Simulation summary

According to r2SCAN meta-GGA, SiC [P-6m2] has a volume of 10.9 Å³ per atom. When SiC (R3m) is measured, the volume is 10.34 Å³/atom (diffraction). At the GGA-PBEsol level, GaAlN2 [P3m1] (+2% uniaxial strain along [11-20]) shows a volume of 11.0 Å³ per atom. According to GW (G0W0 from PBEsol), Mo₃WS₄Te₄ [Pm] (biaxial ε_∥ = +3%, (001) plane) has a calculated smallest direct gap of 1.321 eV. At the GGA-PBE level, Ta3Cr3C4 [P3m1] shows a density of 11.00 g/cm³, a mean distance to the nearest neighbour of 2.097 Å, a lattice constant a of 3.056 Å, a lattice constant c of 27.87 Å and a mean distance from the Cr site to its first shell of neighbours of 2.069 Å. According to GGA-PBEsol, cubic PbTiO3 [Pm-3m] has a hole mass (harmonic mean over directions) of 0.414 m_e. At the optB88-vdW level, cobalt nickel silicide (Co₂Ni₃Si₁₀) [Immm] (uniaxial strain ε = +1.6% along [010]) shows a density of states within about 0.4 eV of the Fermi level of 0.172 states/eV per atom. According to GGA-PBE, CoAl intermetallic [R-3m] (ferromagnetic order) has a volume of 12.4 Å³ per atom. At the DFT-LDA level, sodium tantalum niobium oxide (Na₂TaNbO₆) [P4/mmm] (uniaxial strain ε = +2.4% along [110]) shows an energy relative to the unstrained cell of 5.158 meV/atom and a uniaxial stress, positive in tension of 5.774 GPa. At the GGA-PBEsol level, L11 CuNi (uniaxial strain ε = +3% along [0001]) (remark: doubtful) shows a density of states within about 0.2 eV of the Fermi level of 0.835 states/eV per atom and a spin polarisation near the Fermi level of -17.27 %. At the PBE0@PBE level, a two-dimensional (2D) nanosheet of Bi₂Te₂Se (+0.8% equibiaxial in-plane strain) (remark: doubtful: the k-points may have missed a band edge, or a crossing of bands) shows an ionization potential of 6.09 eV. At the rVV10 level, Ge2C3 [R3m] (at 8 GPa) shows a volume of 10.8 Å³ per atom. According to GGA-PBEsol, Ge₄S₂SeTe [Cm] (uniaxial strain ε = -1.5% along [001]) (remark: doubtful: the gap is so narrow that the bands may be inverted) has a mean electron mass of 0.12 electron masses. At the r2SCAN meta-GGA level, WZ GaAs (biaxial ε_∥ = +1.2%, (0001) plane) shows a lowest optical phonon at the zone centre (negative if imaginary) of 60.94 cm⁻¹. According to GGA-PBE, TiTaAl₂ intermetallic [Pmmm] has a density of states within about 0.2 eV of the Fermi level of 0.637 states/eV per atom and a mean Fermi velocity of 4.092 10⁵ m/s. At the rev-vdW-DF2 level, MoNbSe₂Te₂ [P3m1] shows a density of states within about 0.2 eV of the Fermi level of 0.571 states/eV per atom. According to rev-vdW-DF2, WMoS2Se2 [P3m1] has a volume of 19.1 Å³ per atom. According to GGA-PBE, lead zirconium niobium oxide (Pb₂ZrNbO₆) [Pmm2] has a volume of 14.4 Å³ per atom. At the GGA-PBE level, TaZrSiGe [Pmm2] (at 4 GPa) shows a lattice constant a of 3.736 Å, a lattice constant b of 7.644 Å, a lattice constant c of 4.775 Å, a density of 9.081 g/cm³, a mean distance to the nearest neighbour of 2.657 Å and a shortest distance from Si to its first shell of neighbours of 2.630 Å. According to optB88-vdW, Mg2ZnO3 [I4/mmm] (-0.8% biaxial strain in the (001) plane) has a hole mass (harmonic mean over directions) of 0.879 m_e, an energy relative to the unstrained cell of 1.381 meV/atom and a mean in-plane stress, positive in tension of -2.489 GPa. According to GGA-PBE, PbZrO3 [Amm2] (+1.12% shear strain between [001] and [010]) has an energy relative to the unstrained cell of 0.156 meV/atom and a shear stress of 0.296 GPa. At the GGA-PBEsol level, ScLaSi₂O₇ [C2] (at 12 GPa) (remark: doubtful) shows a mean electron mass of 2.20 electron masses. According to GGA-PBEsol, strontium chromium oxide (SrCrO₄) [I4₁/amd] has a volume of 15.3 Å³ per atom. Experiment gives SrCrO4 (P21/c) a volume of 14.26 Å³/atom (diffraction). At the PBE0 level, chalcopyrite GaCuSe₂ (uniaxial strain ε = +3% along [110]) shows a calculated smallest direct gap of 1.955 eV. In experiments on unstrained GaCuSe2 (chalcopyrite, I-42d), the band gap is 1.68 eV (300 K). At the MACE-MPA-0 (machine-learned potential) level, barium lead zirconium oxide (BaPbZr₂O₆) [I4mm] (uniaxial strain ε = +0.5% along [100]) shows a volume of 15.4 Å³ per atom. At the r2SCAN meta-GGA level, strontium titanium tin oxide (Sr₂TiSnO₆) [I4/m] (at 6 GPa) (remark: doubtful) shows a hole mass (harmonic mean over directions) of 1.634 m_e. According to GGA-PBE, indium copper oxide (InCuO) [Pma2] has a longest distance from O to its first shell of neighbours of 1.873 Å. At the PBE+D3 level, cadmium mercury iodide (CdHgI₄) [P-4m2] shows a mean electron mass of 0.23 electron masses. According to r2SCAN meta-GGA, magnesium tantalum oxide (MgTa₂O₆) [P4₂/mnm] has a mean electron mass of 1.66 electron masses. According to rigid-ion Morse (force field), zircon (ZrSiO₄) (biaxial ε_∥ = +1.5%, (100) plane) has an energy relative to the unstrained cell of 8.222 meV/atom and a mean in-plane stress, positive in tension of 7.712 GPa. At the GGA-PBEsol level, platinum ruthenium cobalt silicide (PtRu₂CoSi₄) [Pm] shows a mean distance from the Ru site to its 10 nearest neighbours of 2.610 Å. At the Tersoff (force field) level, Ge₇Si [Amm2] (+2.25% [001]/[100] shear strain) (remark: without LO-TO splitting) shows a top optical phonon of 422 cm⁻¹. According to r2SCAN meta-GGA, WNbS2Te2 [P3m1] has a density of states at the Fermi level of 0.789 states/eV per atom.